Simulation summary

PET-MAD-S 1.6 (machine-learned potential) run on TiHf3O8 [P2/m, No. 10], 1.5 GPa finished: average volume per atom = 11.9 Å³ per atom
rev-vdW-DF2 run on wurtzite cadmium selenide finished: average volume per atom = 29.8 Å³ per atom; vs lab value: volume = 28.05 Å³/atom (diffraction)
GFN1-xTB (tight binding) run on Mo2W2Se7Te [Pm, No. 6], -2% equibiaxial strain in (001) finished: average volume per atom = 18.7 Å³ per atom
SevenNet-0 (machine-learned potential) run on Pd2LaSi [R-3m, No. 166] finished: average volume per atom = 20.5 Å³ per atom